compound, space group, measured, functional, "calculated direct gap Eg,dir [eV]"
Zn3V2O8, P-1, "Zn3V2O8 (Cmce): band gap 2.96 eV (powder, UV-vis absorption edge with integrating sphere)", r2SCAN+rVV10, 2.903